Formula	Space group	Case	Method	Remark	Result	experimental value
In2NCl	P3m1	-	rVV10	-	ΔEf -0.2 eV atom⁻¹	-
HfTa2Nb2N5	I4mm	-	SevenNet-0 (machine-learned potential)	-	lowest zone-center optical phonon frequency (negative if imaginary) 50.54 cm-1	-
CuGe3Te4	Cmmm	+1.6% uniaxial strain along [001], other dimensions held	LDA	-	density of states within about 0.2 eV of the Fermi energy 0.399 states/eV per atom; strain energy 2.136 meV/atom; uniaxial stress (+ tensile, − compressive) 1.716 GPa	-
MnTe	P63/mmc	at 2 GPa	SCAN	-	maximum atom-resolved spin moment 4.027 μ_B	MnTe (NiAs type, P63/mmc) at ambient pressure: ordered moment = 5 μB (for Mn)
orthorhombic yttrium scandium indium nitride YSc6InN8	Cmmm	+3% biaxial strain in the (001) plane	PBE	-	volume per atom 13 Å3/atom	-
trigonal Pb2CGe	P3m1	-	rev-vdW-DF2	-	volume per atom 27 Å3/atom	-
barium-I	-	-	PET-OMAD-S (machine-learned potential)	-	VRH shear modulus G 5.36 GPa; E_VRH 12.85 GPa; second-order elastic constant C11 13.38 GPa; second-order elastic constant C12 4.00 GPa; second-order elastic constant C44 5.85 GPa; Voigt-Reuss-Hill Poisson ratio ν_VRH 0.200	shear modulus = 4.8 GPa, Young's modulus = 12.65 GPa (polycrystal, 298 K), C11 = 12.6 GPa (single crystal), C12 = 8 GPa (single crystal), C44 = 9.5 GPa (300 K, inelastic neutron scattering), Poisson's ratio = 0.28 (bcc, polycrystal, derived from measured elastic moduli)
tetragonal SrGeTi2O6	P4mm	-	MACE-MPA-0 (machine-learned potential)	doubtful: it relaxed to a cell whose proportions differ from the given one's by over 8%	volume per atom 14 Å3/atom	-